compound  symmetry  system  method  remark  result  experiment
trigonal Hf1 Pt1 S1 Se3  P3m1, #156  at 1.5 GPa  HSE06+D3(BJ)  -  calculated direct band gap 1.547 eV  -
orthorhombic Mo1 Ta3  Immm, #71  at 8 GPa  LDA (VWN)+SOC  -  calculated energy band gap 0.0 eV  -
orthorhombic ordered Mg₀.₅Hg₀.₅Te  Amm2, #38  -  DFT-PBEsol  -  mean atomic volume 33 Å3/atom  -
tetragonal P1 Ta1  I4₁md, #109  -1.6% uniaxial strain along [110]  PET-MAD-S 1.6+D3(BJ) (machine-learned potential)  without LO-TO splitting  top zone-centre optical mode 408 cm-1  unstrained P1 Ta1 (I41md): highest zone-centre phonon 411 cm⁻¹ (single crystal, Raman at room temperature)
wolframite-type NiWO₄  -  +2% biaxial strain in the (001) plane, other dimensions held  PBEsol0  not the ground state  largest local magnetic moment (spin contribution) 1.750 μB  unstrained NiWO4 (P2/c): ordered moment 2.25 μB (single crystal, for Ni, single-crystal neutron diffraction)
monoclinic F3 I1 Mn2  Cm, #8  -  HSE06+D3  not the ground state  mass per unit volume 3.481 g/cc; mean distance to the closest neighbouring atom 2.139 Å; lattice constant a 10.96 Å; lattice constant b 6.270 Å; c 4.230 Å; β angle of the conventional unit cell 105.3 °  -
tetragonal Ba1 Ni2 P2  I4/mmm, #139  at 4.5 GPa  CHGNet 0.3.0 (machine-learned potential)  without LO-TO splitting  top zone-centre optical mode 282 cm-1  -
Al4BAs5  R3m  -  DFT-r2SCAN  -  enthalpy of formation -0.4 eV atom⁻¹  -
cubic Ag1 Ti3  Pm3̄n, #223  -2% biaxial strain in the (001) plane  r2SCAN+SOC  -  mean atomic volume 16 Å3/atom  unstrained Ag1 Ti3 (P4/mmm): volume 17.31 Å³/atom (diffraction)
orthorhombic Be1 Cd3 Te4  Amm2, #38  -  DFT-PBEsol  -  enthalpy of formation -0.3 eV atom⁻¹  -
tetragonal Ga2 Ti1 Zn1  P4/mmm, #123  on the lattice of MgTiGa2  DFT-HSE06  -  calculated energy band gap 0.0 eV  -
trigonal ordered CdS₀.₃₇₅Se₀.₁₂₅Te₀.₅  P3m1, #156  -  PET-OMat-S (machine-learned potential)  -  G_Hill 13.65 GPa; Young's modulus (Voigt–Reuss–Hill average) 36.85 GPa; C11 59.62 GPa; C12 32.94 GPa; C13 28.06 GPa; C33 69.65 GPa  -
Sc2SeTe  P63/mmc  -  MACE-MPA-0 (machine-learned potential)  without LO-TO splitting  top zone-centre optical mode 181 cm-1  -
stannite Cu2CdSnS4  I-42m  +2.4% uniaxial strain along [100]  DFT-HSE06  -  mean atomic volume 22 Å3/atom  -
rhombohedral Cd1 In2 O6 Zn2  R3m, #160  -  DSH  -  calculated energy band gap 3.0 eV  -
rhombohedral Cr1 N1 Y2  R3̄m, #166  -  DFT (LDA)  doubtful: it includes the strain energy of another functional's geometry  enthalpy of formation -0.4 eV atom⁻¹  -
Cd3Be4S6Se  R3m  -  DFT-r2SCAN  without LO-TO splitting  top zone-centre optical mode 641 cm-1  -
orthorhombic Ga2 In1 Sb3  Cmc2₁, #36  -  DFT-r2SCAN  -  calculated energy band gap 0.2 eV  -
monoclinic Mo1 Re2 S5 Te1  Cm, #8  -  revTPSS  doubtful: it includes the strain energy of another functional's geometry  enthalpy of formation -0.4 eV atom⁻¹  -
gamma-N  -  at 2 GPa  HSE06+D3  -  calculated energy band gap 8.4 eV  N2 (Pa-3): optical gap 8.5 eV (film, 6 K, VUV absorption)
orthorhombic Au1 Pd1 Zr4  Cmmm, #65  -  DFT-PBEsol  -  enthalpy of formation -0.5 eV atom⁻¹  -
trigonal N2 Se1 Th2  P3̄m1, #164  +1% uniaxial strain along [1-100]  DFT-r2SCAN  -  mean atomic volume 20 Å3/atom  -
trigonal Be3 Cu5 S6 Se2  P3m1, #156  -  DFT-HSE06  -  density of states within about 0.4 eV of the Fermi energy 0.370 states/eV per atom  -
monoclinic Ag2 Ba1 S2 Si1 Te2  C2, #5  -  DFT (LDA)  -  mean atomic volume 25 Å3/atom  -
monoclinic Nb1 Ta2 W2  C2/m, #12  -  DFT-HSE06  -  calculated energy band gap 0.0 eV  -
cubic Cu1 Mg2 Sn1  F4̄3m, #216  on the lattice of Li2CuSn  DFT-PBEsol  -  lowest optical-branch frequency at the BZ center (negative for an imaginary mode) 136.7 cm-1  -
Sr2PtAuN  P4/mmm  -  DFT-PBEsol  -  resistivity–mean free path product in the basal plane 25.41 10⁻¹⁶ Ω m²; ρ0λ along c 9.808 10⁻¹⁶ Ω m²; νH 0.287; longitudinal wave velocity of the polycrystalline aggregate 3.771 km s⁻¹; transverse elastic wave velocity in the polycrystal 2.061 km s⁻¹; θD from the mean sound velocity 245.6 K  -
orthorhombic ordered YSi₀.₅Ge₁.₅  C222₁, #20  -  PET-OMAD-S (machine-learned potential)  -  transverse elastic wave velocity in the polycrystal 2.034 km s⁻¹; θD from the mean sound velocity 249.1 K  -
trigonal C1 Hf1 Sn1 Zr1  P3̄m1, #164  -  DFT (LDA)  -  density of states within about 0.2 eV of the Fermi energy 0.368 states/eV per atom  -
ZrHf2CN2  Imm2  -  DFT-PBEsol  -  room-temperature resistivity 12 μΩ·cm  -
trigonal Pb2 S2 Sn1 Te1  P3̄m1, #164  -  DFT-r2SCAN  doubtful  hole eff. mass (directional harmonic avg.) 0.107 m_0  -
cubic F4 Ge1  I4̄3m, #217  at 1 GPa  PBEsol+D3(BJ)  -  lowest optical-branch frequency at the BZ center (negative for an imaginary mode) 150.1 cm-1  -